- LiSiNO (space group Pca21), -2.4% uniaxial strain along [010]: vdW-DF-C09 average electron effective mass 0.48 m0
- rhombohedral ordered Si0.3Ge0.7 (space group No. 160): rev-vdW-DF2 average electron effective mass 0.03 m0
- tetragonal ZrAl2BaO6 (space group No. 123), using the BaAl2TiO6 cell parameters: SCAN average electron effective mass 0.65 m0
- Be4TeSe3 (space group P-43m): DFT-PBEsol average electron effective mass 0.31 m0
- orthorhombic ZnCa3F8 (space group No. 65): DFT-PBE average electron effective mass 0.59 m0
- SnGe2SiO8 (space group C2/m), +1% biaxial strain in the (001) plane, other dimensions held: PBEsol+D3 average electron effective mass 0.24 m0
- rhombohedral SnSi6Ge7 (space group No. 146), (0001) biaxial strain, ε = +1.6%: GFN1-xTB (tight binding) average electron effective mass 0.33 m0
- monoclinic SnBaP2O8 (space group No. 12), +2.4% strain along the [001] axis, no transverse cell relaxation: r2SCAN+D3(BJ)-ATM average electron effective mass 0.62 m0
- cubic AgLuRb2I6 (space group No. 225): DFT-r2SCAN average electron effective mass 0.26 m0
- orthorhombic Ge2CO6 (space group No. 21), using the Si2CO6 cell parameters: DFT (LDA) average electron effective mass 0.54 m0
- rhombohedral TiSi3O8 (space group No. 160), shear strain of +2.25% between the [0001] and [1-100] directions: DFT-PBE (remark: doubtful) average electron effective mass 4.29 m0
- trigonal SnZrHfS6 (space group No. 156): vdW-DF-cx average electron effective mass 0.52 m0
- PbZnSeTe (space group P3m1): r2SCAN+rVV10 average electron effective mass 0.32 m0
- tetragonal SnTiSrBaO6 (space group No. 82): DFT-r2SCAN average electron effective mass 0.61 m0
- tetragonal TiSnPbSrO6 (space group No. 82), (100) biaxial strain, ε = +1.5%: DFT-PBE (remark: doubtful) average electron effective mass 0.59 m0
- Ga5AlP6 (space group C222), +2.4% biaxial strain in the (001) plane, other dimensions held: GLLB-SC average electron effective mass 0.33 m0
- Ba3W2O9 (space group R-3c): DFT (LDA) average electron effective mass 2.54 m0
- anatase-type SnO2 (space group No. 141), using the ZrO2 cell parameters: DFT-PBE average electron effective mass 0.17 m0 [measured: unstrained SnO2 (P42/mnm): electron mass = 0.3 m_e (density-of-states)]
- monoclinic ordered AlTe0.375Se0.375S0.25 (space group No. 6): r2SCAN+D3(BJ) average electron effective mass 0.57 m0
- ordered W0.25Mo0.75S0.25Se1.75, 2D form, -2% in-plane biaxial strain: WC average electron effective mass 0.71 m0
- tetragonal Ti2LaKO6 (space group No. 123), using the KLaHf2O6 cell parameters: DFT-r2SCAN (remark: doubtful) average electron effective mass 0.77 m0
- hexagonal MoSSe (space group No. 186), +0.8% [1-100] uniaxial strain: TASK (remark: doubtful) average electron effective mass 0.59 m0
- tetragonal ordered Mg0.25Cd0.5Zn0.25Se (space group No. 82): DFT-PBE average electron effective mass 0.11 m0
- trigonal ordered In0.5Al0.5N (space group No. 156), (0001) biaxial strain, ε = +0.5%: AM05 average electron effective mass 0.14 m0
- trigonal Al2ScYO6 (space group No. 164): revTPSS average electron effective mass 0.40 m0
- monoclinic ordered Ge1.5Si1.5N4 (space group No. 6), (010) biaxial strain, ε = -0.8%: DFT-r2SCAN average electron effective mass 0.36 m0
- LaScAl2O6 (space group P4/mmm): DFT-PBE average electron effective mass 0.82 m0
- monoclinic Al6N5P (space group No. 8), -3% biaxial (001) strain at constant perpendicular cell length: DFT-PBE average electron effective mass 0.29 m0
- monoclinic GeTi2O6 (space group No. 5): DFT-PBE (remark: doubtful) average electron effective mass 1.77 m0
- monoclinic Zn4S3O (space group No. 8): DFT-PBE average electron effective mass 0.17 m0
- 3R-MoSe2 (space group R3m): rev-vdW-DF2 average electron effective mass 0.63 m0 [measured: MoSe2 (1H monolayer, P63/mmc): electron mass = 0.8 m_e (monolayer, temperature dependence of Shubnikov-de Haas oscillation amplitude)]
- trigonal GeBi3SbTe7 (space group No. 156), (0001) biaxial strain, ε = -1.5%: DFT (LDA) average electron effective mass 0.11 m0